{"formula": "A15 Cr3Pt", "xc": "GGA-PBEsol", "density of states N(E) averaged over approximately E_F ± 0.2 eV [states/eV per atom]": 1.390}
{"formula": "barium nickel oxide (Ba2Ni3O8)", "sg": "No. 12", "xc": "HSE", "calculated direct band gap [eV]": 2.457}
{"formula": "C38H22", "sg": "P21/c", "case": "at 2 GPa", "xc": "r2SCANh", "calculated direct band gap [eV]": 1.955}
{"formula": "Pb4CdSe3Te2", "sg": "No. 166", "xc": "HSE", "CBM effective mass [m0]": 0.19}
{"formula": "C4F12O5Sb2", "sg": "No. 15", "xc": "DD-PBE0", "calculated direct band gap [eV]": 9.569}
{"formula": "MgCd4S4Te", "sg": "No. 160", "case": "under uniaxial strain of +2.4% in the [0001] direction", "xc": "TASK", "calculated bandgap [eV]": 1.20}
{"formula": "Ba4SbO6", "sg": "No. 167", "xc": "GGA-PBEsol", "remark": "without LO-TO splitting", "ω_max(Γ) [cm⁻¹]": 405}
{"formula": "magnesium zirconium molybdenum nitride (Mg2ZrMoN4)", "sg": "No. 10", "xc": "SevenNet-0 (machine-learned potential)", "formation energy from the elements [eV/atom]": -0.98}
{"formula": "intermetallic TaWMoCo5", "sg": "No. 38", "xc": "optB88-vdW", "remark": "doubtful: it includes the strain energy of another functional's geometry", "formation energy from the elements [eV/atom]": -0.04}
{"formula": "Pb4Sn2Se5Te", "sg": "No. 156", "case": "strained +2.4% in shear between [1-100] and [11-20]", "xc": "GGA-PBEsol", "strain energy per atom [meV atom⁻¹]": 1.625, "shear stress component [GPa]": 0.760}
{"formula": "MnPb3S2Te2", "sg": "No. 166", "xc": "revTPSS", "maximum local spin moment [μ_B]": 4.383}
{"formula": "K3Na2AuO2Te", "sg": "No. 115", "case": "+1% (001) biaxial strain", "xc": "MACE-MPA-0 (machine-learned potential)", "strain energy per atom [meV atom⁻¹]": 0.802, "mean in-plane stress σ_∥ (positive = tensile) [GPa]": 0.456}
{"formula": "calcium magnesium selenide (Ca2MgSe3)", "sg": "No. 71", "xc": "GGA-PBEsol", "remark": "doubtful", "CBM effective mass [m0]": 0.39}
{"formula": "C26H12F6P2S4", "sg": "No. 2", "xc": "PBEsol+D3", "calculated bandgap [eV]": 1.20}
{"formula": "Cd4ZnSTeSe3", "sg": "No. 5", "case": "under uniaxial strain of +1.6% in the [010] direction", "xc": "Stillinger-Weber (force field)", "V/N [Å³ per atom]": 27.4}
{"formula": "C4H12Br4FeP", "sg": "No. 216", "xc": "rVV10", "hole effective mass m_h* harmonically averaged over directions [m0]": 1.065, "maximum local spin moment [μ_B]": 3.673}
{"formula": "Na2SnBrI3", "sg": "No. 107", "case": "under 6 GPa pressure", "xc": "N12", "V/N [Å³ per atom]": 32.9}
{"formula": "iron silicide (FeSi2)", "sg": "No. 12", "xc": "DFT-LDA", "V/N [Å³ per atom]": 11.7, "expt.": "FeSi2 (P4/mmm): volume 12.47 Å³/atom (diffraction)"}
{"formula": "zinc oxide (ZnO)", "sg": "No. 156", "case": "under uniaxial strain of +2.4% in the [11-20] direction", "xc": "vdW-DF3-opt1", "calculated direct band gap [eV]": 0.595, "expt.": "unstrained ZnO (P63mc): band gap 3.37 eV (powder, 10 K, photoluminescence)"}
{"formula": "intermetallic CrRh4CuAl2", "sg": "No. 123", "xc": "r²SCAN", "formation energy from the elements [eV/atom]": -0.64}
{"formula": "intermetallic TiV5", "sg": "No. 65", "xc": "r²SCAN", "incompressibility [GPa]": 173}
{"formula": "copper zinc lead telluride (Cu2ZnPbTe4)", "sg": "No. 39", "xc": "HSE", "density of states N(E) averaged over approximately E_F ± 0.4 eV [states/eV per atom]": 0.291}
{"formula": "intermetallic Pt2Cu3", "sg": "No. 139", "xc": "EAM (force field)", "remark": "doubtful: it relaxed to a cell whose proportions differ from the given one's by over 8%", "minimum optical phonon frequency ω_min at the Γ point (imaginary modes negative) [cm⁻¹]": 67.05}
{"formula": "SnReS2Se2", "sg": "No. 12", "xc": "rVV10", "remark": "doubtful: it relaxed to a cell whose proportions differ from the given one's by over 8%", "total magnetic moment per atom [μB per atom]": 0.20}